DFT results

With HSE, we obtain for SrPS4 (P-1) a calculated E_g (direct) of 3.44 eV and a calculated band gap with SOC of 3.07 eV.
Calculations on RbCu2OsCl8 (P-1) with HSE yield a calculated E_g (direct) of 0.67 eV.
With r2SCAN+U, we obtain for BaFePO5H (P2_12_12_1) a calculated E_g (direct) of 3.53 eV.
With HSE, we obtain for Rb2SrCd2S4 (C2/m) a calculated E_g (direct) of 2.74 eV and a calculated band gap with SOC of 2.73 eV.
With HSE, we obtain for TiLaKO4 (P4/nmm) a calculated E_g (direct) of 4.25 eV and a calculated band gap with SOC of 4.12 eV. Experimentally, TiLaKO4 (P4/nmm) has a band gap of 4.09 eV (powder).
With HSE, we obtain for GaPbF5 (C2/c) a calculated E_g (direct) of 6.35 eV, a calculated band gap with SOC of 5.90 eV and a calculated minimum vertical band gap in the presence of SOC of 6.00 eV.
With HSE, we obtain for K4TeO5 (I4) a calculated E_g (direct) of 3.55 eV, a calculated band gap with SOC of 3.50 eV and a calculated minimum vertical band gap in the presence of SOC of 3.55 eV.
With r²SCAN, we obtain for Ca8N4S (F-43m) a calculated E_g (direct) of 1.01 eV.
With HSE, we obtain for Li2PbGeCl6 (R3) a calculated E_g (direct) of 4.80 eV, a calculated band gap with SOC of 4.09 eV and a calculated minimum vertical band gap in the presence of SOC of 4.21 eV.
Calculations on Ru2Tl2O7 pyrochlore with HSE yield a calculated E_g (direct) of 1.13 eV.
Calculations on GaPO4 (I-4) with HSE yield a calculated E_g (direct) of 7.10 eV and a calculated band gap with SOC of 6.82 eV. Experimentally, GaPO4 (P3121) has a band gap of 7.1 eV.
With HSE, we obtain for La[B(OH)4](SO4)·H2O (P-1) a calculated E_g (direct) of 7.83 eV and a calculated band gap with SOC of 7.71 eV.